Task: estimate the DFT (PBE) result for ScSn$_{3}$Si$_{4}$ (space group Pm$\bar{3}$m).
Answer: D(E) averaged from about 0.2 eV below to about 0.2 eV above E$_{F}$ 0.613 states/eV per atom

Task: estimate the DFT (PBEsol) result for CsCl-type AuLi (space group Pm$\bar{3}$m) (remark: doubtful).
Answer: Fermi-surface average of v$_{F}$ 9.292 10⁵ m/s

Task: estimate the SevenNet-0 (machine-learned potential) result for YMoPt$_{2}$ (space group Amm2) (remark: doubtful: it relaxed to a cell whose proportions differ from the given one's by over 8%).
Answer: arithmetic mean of the Voigt and Reuss shear moduli 41.87 GPa, Young's modulus (Voigt–Reuss–Hill average) 115.7 GPa, Poisson's ratio (Voigt–Reuss–Hill average) 0.381, v$_{L}$ (polycrystal) 4.137 km s⁻¹, transverse sound velocity v$_{t}$ of the polycrystalline aggregate 1.813 km s⁻¹ and Debye characteristic temperature from elastic data 229.5 K

Task: estimate the DFT (PBE) result for CrB-type CaSi (space group Cmcm) (remark: doubtful).
Answer: Fermi-surface average of v$_{F}$ 3.442 10⁵ m/s

Q: What does HSE06@PBE give for Ba$_{2}$ZnS$_{3}$ (space group Pnma) (under biaxial strain of -1.5% in the (001) plane)?
A: The calculated bandgap energy is 3.0 eV.
Experiment gives unstrained Ba2ZnS3 (Pnma) a band gap of 3.18 eV (powder, optical absorption spectrum).

Task: estimate the RPBE result for Ba$_{3}$GeS$_{4}$ (space group Pm$\bar{3}$m).
Answer: calculated bandgap energy 1.2 eV

Q: What does LAK give for Ti$_{5}$Pt$_{5}$Ge$_{3}$Si$_{2}$ (space group R3m)?
A: The electron effective mass is 0.57 m_e.

Q: What does HSE06@PBE give for La$_{2}$NCl$_{3}$ (space group Ibam) (under biaxial strain of -0.5% in the (001) plane)?
A: The calculated E$_{g}$^dir is 4.645 eV.

Q: What does DFT (PBEsol) give for NaAsTe$_{2}$ (space group P4/mbm) (under an applied pressure of 3 GPa)?
A: The a is 7.047 Å, the c-axis length is 3.821 Å, the D$_{calc}$ is 6.181 g/cm³, the nearest-neighbor distance averaged over all atoms is 2.940 Å, the shortest bond length from As to its first coordination sphere is 2.867 Å and the longest As bond length in the first coordination shell is 2.867 Å.

Task: estimate the rigid-ion Morse (force field) result for SrSc$_{2}$TiO$_{6}$ (space group P4/mmm).
Answer: volume 13 Å³ per atom

Q: What does HSE06@PBE give for InGaAl2N4 (space group Aem2)?
A: The calculated bandgap energy is 2.8 eV.

Task: estimate the DFT (PBEsol) result for TiCrO$_{3}$ (space group R$\bar{3}$).
Answer: a 5.010 Å, c-axis length 13.51 Å, D$_{calc}$ 5.016 g/cm³ and nearest-neighbor distance averaged over all atoms 1.971 Å

Task: estimate the MACE-MPA-0 (machine-learned potential) result for CdMgGa$_{4}$O$_{8}$ (space group F$\bar{4}$3m).
Answer: lowest optical phonon frequency at Γ (imaginary shown as negative) 121.0 cm-1

Q: What does r2SCAN meta-GGA give for Zn$_{2}$SSe (space group P3m1) (under biaxial strain of +1.5% in the (0001) plane)?
A: The electron effective mass is 0.17 m_e.

Task: estimate the DFT (PBE) result for KLaSnNbO$_{6}$ (space group F$\bar{4}$3m) (under an applied pressure of 2.5 GPa).
Answer: D(E) averaged from about 0.2 eV below to about 0.2 eV above E$_{F}$ 0.648 states/eV per atom

Q: What does r2SCAN meta-GGA give for MgAuGa (space group P$\bar{6}$2m) (under biaxial strain of +1% in the (11$\bar{2}$0) plane)?
A: The ε$_{zz}$ (z normal to the (11$\bar{2}$0) plane) is -0.766 %.

Q: What does TPSS give for GaAlNSb (space group R3m) (remark: doubtful: it includes the strain energy of another functional's geometry)?
A: The formation energy from the elements is -0.1 eV/atom.

Task: estimate the DFT (PBEsol) result for CuSe (space group P6$_{3}$mc) (remark: doubtful).
Answer: D$_{calc}$ 6.017 g/cm³
In experiments on CuSe (klockmannite (α), P63/mmc), the density is 5.99 g/cm³.

Task: estimate the DFT (PBEsol) result for Zn$_{2}$InAl$_{3}$O$_{8}$ (space group R$\bar{3}$m).
Answer: directionally averaged hole effective mass (harmonic mean) 1.773 m_e

Q: What does r²SCAN+D3(BJ) give for SnWS$_{3}$Se (space group P3m1)?
A: The volume is 21 Å³ per atom.

Task: estimate the r2SCAN meta-GGA result for Ca$_{2}$SbH (space group P$\bar{6}$m2) (under an applied pressure of 6 GPa).
Answer: directionally averaged hole effective mass (harmonic mean) 1.017 m_e

Q: What does DFT (PBE) give for Ru2Co3Al5 (space group P-6m2)?
A: The magnetic moment per atom is 0.2 μ_B/atom.

Task: estimate the DFT (PBE) result for InSn (space group Cmme) (under an applied pressure of 1.5 GPa).
Answer: a 4.550 Å, lattice parameter b 4.548 Å, c-axis length 10.43 Å, D$_{calc}$ 7.189 g/cm³, nearest-neighbor distance averaged over all atoms 3.217 Å and shortest bond length from In to its first coordination sphere 3.217 Å

Task: estimate the DFT (PBE) result for KNbO3 (space group Amm2) (-1% uniaxial strain along [100]).
Answer: volume 13 Å³ per atom
Measurements on unstrained KNbO3 (Amm2) find a volume of 12.94 Å³/atom (diffraction).

Task: estimate the DFT (PBEsol) result for Mg6ZnO7 (space group R-3m) (-1% uniaxial strain along [11-20]).
Answer: directionally averaged hole effective mass (harmonic mean) 1.508 m_e, strain-induced change in total energy 0.857 meV per atom and uniaxial stress (tension positive) -2.985 GPa

Task: estimate the DFT (PBE) result for HfZr$_{3}$O$_{8}$ (space group Amm2) (+1.5% [010] uniaxial strain) (remark: doubtful).
Answer: directionally averaged hole effective mass (harmonic mean) 1.314 m_e

Q: What does DFT (PBEsol) give for LuVIn (space group Fmm2) (under biaxial strain of +0.75% in the (010) plane)?
A: The longest Lu bond length in the first coordination shell is 3.623 Å and the ε$_{zz}$ (z normal to the (010) plane) is -0.438 %.

Task: estimate the DFT (PBEsol) result for SnSi$_{3}$ (space group R3m) (-3% [0001] uniaxial strain) (remark: without LO-TO splitting).
Answer: maximum zone-center phonon frequency (no LO-TO splitting) 484 cm-1

Q: What does DFT (PBE) give for CdZn$_{3}$O$_{4}$ (space group P1) (ordered P1 structure with 42% unlike-atom pairs) (remark: doubtful: it includes the strain energy of another functional's geometry)?
A: The formation energy from the elements is -1.3 eV/atom.

Task: estimate the DFT (PBE) result for a 2D slab of CuCl.
Answer: VBM depth below vacuum 5.6 eV

Q: What does PET-OMAD-S (machine-learned potential) give for hcp Cd (under biaxial strain of -3% in the (0001) plane)?
A: The strain-induced change in total energy is 13.79 meV per atom and the mean in-plane stress σ$_{∥}$ (positive = tensile) is -4.044 GPa.

Task: estimate the PBE0@PBE result for a 2D slab of Sb$_{2}$Ge$_{3}$O$_{9}$.
Answer: electron affinity χ 1.4 eV